First-principles data

GGA-PBEsol run on InAl₂P₂As (100) [Imm2], 6.0 Å thick film finished: calculated minimum direct energy gap = 0.726 eV
GGA-PBE run on WSSe [P3̄m1], 2D form, thickness of 4 layers finished: calculated minimum direct energy gap = 1.737 eV; vs lab value: WSSe (alloy, P63/mmc): optical gap 1.77 eV (1 layer, micro-photoluminescence peak)
HSE run on ZrSnS₄ [P2/m] finished: calculated minimum direct energy gap = 1.306 eV
PBE0@PBE run on Hf₂N₂O (001) [C2/c], 7.2 Å thick film finished: calculated minimum direct energy gap = 5.000 eV
HSE06@PBE run on ordered W₀.₅Mo₀.₅S₂ [Cm], 2D form, thickness 1 layer finished: calculated minimum direct energy gap = 2.356 eV; vs lab value: bulk W0.5Mo0.5S2 (alloy, P63/mmc): smallest direct gap 1.85 eV (photoluminescence)
PBE0@PBE run on InGaO₃ [R3̄] finished: calculated minimum direct energy gap = 4.244 eV; vs lab value: InGaO3 (β-Ga2O3 type, C2/m): band gap 3.3 eV (approximate)
GGA-PBEsol run on ordered Ga₀.₅Al₀.₅N [P3m1] finished: calculated minimum direct energy gap = 2.839 eV
AM05 run on ordered Ga₀.₇₅Al₀.₂₅N (112̄0) [P3m1], 6.3 Å thick film finished: calculated minimum direct energy gap = 2.174 eV; vs lab value: Ga0.75Al0.25N (alloy, P63mc): band gap 3.95 eV (film, 106 nm, 300 K, spectroscopic ellipsometry)
LDA run on ZrO2, (010) film, about 8 Å thick, with Hf for the outermost Zr finished: calculated minimum direct energy gap = 2.322 eV
r2SCAN+D3(BJ) run on ordered Hf₀.₅Zr₀.₅S₂ [C2/m] finished: calculated minimum direct energy gap = 1.234 eV
GGA-PBE run on ordered HgS₀.₅Te₀.₅ (112̄0) [P3m1], 8.8 Å thick film finished: calculated minimum direct energy gap = 0.935 eV
LDA run on ScAlN2 [Pmmn] finished: calculated minimum direct energy gap = 0.791 eV
GGA-PBEsol run on ordered Mg₀.₆Zn₀.₄O [C2/m] finished: calculated minimum direct energy gap = 3.274 eV
LDA run on BePdF₆ [R3̄] finished: calculated minimum direct energy gap = 1.280 eV
revPBE+D3(BJ) run on SrF₂, slab model of the (111) surface, roughly 10 Å in thickness, outermost F sites occupied by H (remark: doubtful) finished: calculated minimum direct energy gap = 5.224 eV
HSE run on hexagonal Na3Sb [P63/mmc], (0001) surface, 14.2 Å film finished: calculated minimum direct energy gap = 1.116 eV; vs lab value: bulk Na3Sb (α, P63/mmc): band gap 1.1 eV
HSE06@PBE run on M'-YTaO₄ (010) [P2/c], 16.3 Å thick film finished: calculated minimum direct energy gap = 6.185 eV; vs lab value: bulk YTaO4 (C2/c): band gap 5.0 eV (transmittance)
GGA-PBE run on rock-salt SrTe [Fm-3m], (110) surface, 11.7 Å film finished: calculated minimum direct energy gap = 1.391 eV; vs lab value: bulk SrTe (Fm-3m): smallest direct gap 3.6 eV (optical spectroscopy)
GGA-PBE run on In₃PAsSb (100) [Imm2], 8.9 Å thick film finished: calculated minimum direct energy gap = 0.567 eV
GGA-PBEsol run on CdTe (110), 11.4 Å thick film finished: calculated minimum direct energy gap = 1.348 eV; vs lab value: bulk CdTe (cubic, F-43m): band gap 1.45 eV
rev-vdW-DF2 run on Si₃H [P3̄m1], 2D form, thickness 1 layer finished: calculated minimum direct energy gap = 1.408 eV
HSE06@PBE run on Na₄SnS₄ [P4̄2₁c] finished: calculated minimum direct energy gap = 3.148 eV
HSE06@PBE run on HfSSe [P3m1] finished: calculated minimum direct energy gap = 2.530 eV
GGA-PBEsol run on B-Ta₂O₅ finished: calculated minimum direct energy gap = 3.346 eV; vs lab value: Ta2O5 (Amm2): band gap 4.0 eV (powder, diffuse reflectance)